DFT-HSE06 predicts that rhombohedral YSc2AlN4 [R3m] has a theoretical largest energy gap near the Fermi level of 1.169 eV and a theoretical energy of the lowest unoccupied state relative to the highest occupied state of 1.169 eV.
HSE06@PBE predicts that a neutral O vacancy in CaSbAsO6 [P312] (27-atom cell) has a theoretical largest energy gap near the Fermi level of 3.224 eV and a theoretical energy of the lowest unoccupied state relative to the highest occupied state of 3.224 eV.
DFT-HSE06 predicts that a substitutional lanthanum impurity at the yttrium site (La(Y)) (site 2 of 3) in rhombohedral Y3ScO6 [R3] (substituted fraction x = 1/9) has a theoretical largest energy gap near the Fermi level of 5.948 eV and a theoretical energy of the lowest unoccupied state relative to the highest occupied state of 5.948 eV.
DFT-PBEsol gives the neutral iodine vacancy (V(I)) (11-fold site) in trigonal BaI2 [P31m] (27-atom supercell) (remark: doubtful: the moment doesn't fit the electron count, so bands are partly filled on this k-mesh) a theoretical largest energy gap near the Fermi level of 2.705 eV and a theoretical energy of the lowest unoccupied state relative to the highest occupied state of 0.000 eV.
HSE06@PBE gives N substituting for O (site 3 of 3) in Sr2CaTeO6 [P21/c] (8.33% N) (remark: doubtful) a theoretical largest energy gap near the Fermi level of 1.877 eV. In the lab, undoped Sr2CaTeO6 (monoclinic double perovskite, P21/c) shows a band gap of 3.75 eV (ceramic, UV-vis diffuse reflectance).
r2SCAN+rVV10 predicts that a neutral Cd-on-Zn antisite in Mg2CdZnO4 [P4/mmm] (32-atom cell) has a theoretical largest energy gap near the Fermi level of 0.996 eV and a theoretical energy of the lowest unoccupied state relative to the highest occupied state of 0.996 eV.
DFT-PBEsol gives a neutral Cs vacancy (site 1 of 3) in Cs5RbCl6 [P-3m1] (36-atom cell) a theoretical largest energy gap near the Fermi level of 4.944 eV and a theoretical energy of the lowest unoccupied state relative to the highest occupied state of 0.000 eV.
GFN1-xTB (tight binding) gives a substitutional tellurium impurity at the bromine site (Te(Br)) (next to 4 Cu) in monoclinic AgCu3Cl2Br2 [Pm] (12.5% Te-doped) a theoretical largest energy gap near the Fermi level of 1.693 eV and a theoretical energy of the lowest unoccupied state relative to the highest occupied state of 0.000 eV.